DFT results

With r2SCAN+rVV10, corrected for spin-orbit coupling, we obtain for Zn2MoO7Te [No. 4] a computed band gap of 3.71 eV.
Calculations on GaYBa2Te5 [No. 36] (r2SCAN+rVV10 optimized structure) with an optimally tuned hybrid with spin-orbit coupling yield a computed band gap of 1.29 eV. In experiments on it, the band gap is 1.08 eV (powder, diffuse reflectance).
With DFT (PBEsol), we obtain for olivine ZnTm2S4 (remark: 4f levels left out) a computed band gap of 2.20 eV. As measured, it has a band gap of 3.6 eV (olivine type).
With DD-RSH-CAM with spin-orbit coupling, we obtain for monoclinic thallium gallium diselenide [No. 15] (r2SCAN+rVV10 optimized structure) a computed band gap of 1.80 eV. When TlGaSe2 (C2/c) is measured, the band gap is 1.93 eV (indirect).
Calculations on TbRbSe2 [No. 166] with rev-vdW-DF2 (remark: 4f levels left out) yield a computed band gap of 1.80 eV.
Calculations on HgBa2S5 [No. 62] with AM05 yield a computed band gap of 1.70 eV.
Calculations on potassium telluride [No. 225] with PBE0 yield a computed band gap of 3.59 eV.
With G0W0 from PBE, we obtain for zinc-blende ZnSe (structure relaxed at the r²SCAN level) a computed band gap of 2.47 eV. In experiments on it, the band gap is 2.7 eV (p-type).
Calculations on PtAs2 [Pa-3] with r2SCANh yield a computed band gap of 0.76 eV. As measured, it has a band gap of 0.8 eV (polycrystal, thermal gap, approximate, sintered sample, from 700-1000 K data, resistivity vs temperature).
With G0W0 from r2SCAN, we obtain for Ba3GeS5 [No. 62] (r2SCAN+rVV10 optimized structure) a computed band gap of 3.82 eV. In experiments on it, the band gap is 3.0 eV (orthorhombic, single crystal).
Calculations on rock-salt lead sulfide (r2SCAN+rVV10 optimized structure) with G0W0 from r2SCAN, plus r2SCAN's shift by spin-orbit coupling yield a computed band gap of 0.42 eV. When it is measured, the band gap is 0.42 eV (NaCl type).
Calculations on monoclinic lithium metaborate with r2SCAN0 yield a computed band gap of 8.64 eV. When it is measured, the optical gap is 7.56 eV (vacuum-UV transmission cutoff).
With PBE0, we obtain for InBr [Cmcm] a computed band gap of 2.35 eV. In the lab, it shows a band gap of 2.13 eV (single crystal, 2 K, wavelength-modulated absorption).
With HSE06 hybrid DFT, we obtain for stannite copper cobalt tin sulfide (structure relaxed at the r²SCAN level) a computed band gap of 1.54 eV.
With G0W0 from PBE, we obtain for hexagonal GaInO3 (structure relaxed at the r²SCAN level) a computed band gap of 3.28 eV. In the lab, GaInO3 (β-Ga2O3 type, C2/m) shows a band gap of 3.3 eV (approximate).
With HSE06+D3, we obtain for iron trigallide [No. 136] a computed band gap of 0.84 eV.
Calculations on tetragonal thallium monosulfide [No. 140] (r2SCAN+rVV10 optimized structure) with an optimally tuned hybrid with spin-orbit coupling yield a computed band gap of 1.09 eV. In experiments on it, the band gap is 0.96 eV (single crystal, thermal gap from intrinsic conductivity normal to the cleavage plane).
With BEEF-vdW, we obtain for HgYCsSe3 [No. 63] a computed band gap of 1.43 eV. Experiment gives it a band gap of 2.54 eV (single crystal, (001) face, single-crystal optical absorption).
With HSE06 hybrid DFT, we obtain for pyrophanite (manganese titanate) [No. 148] (structure optimized with r2SCAN+U) a computed band gap of 3.57 eV.
With HSE06 with spin-orbit coupling, we obtain for InBa2SbSe5 [No. 36] (r2SCAN+rVV10 optimized structure) a computed band gap of 1.45 eV. Experimentally, InBa2SbSe5 (Cmc21) has an optical gap of 1.92 eV (at an unstated temperature).
With HSE06 hybrid DFT, we obtain for Cr2ZnSe4 [No. 227] (structure relaxed at the r²SCAN level) a computed band gap of 1.19 eV. As measured, Cr2ZnSe4 (Fd-3m) has an optical gap of 1.28 eV (spinel, absorption edge).
Calculations on CdCl2-type cobalt chloride (at the r2SCAN+U+rVV10 geometry) with CAM-B3LYP yield a computed band gap of 7.28 eV. Measurements on it find an optical gap of 3.35 eV (single crystal, charge-transfer absorption edge).
With HSE06, corrected for spin-orbit coupling, we obtain for delta-CsPbI3 [Pnma] a computed band gap of 2.55 eV.
With r2SCAN0, we obtain for CaF2 [Fm-3m] a computed band gap of 10.67 eV. Experiment gives it a band gap of 12.1 eV (bulk).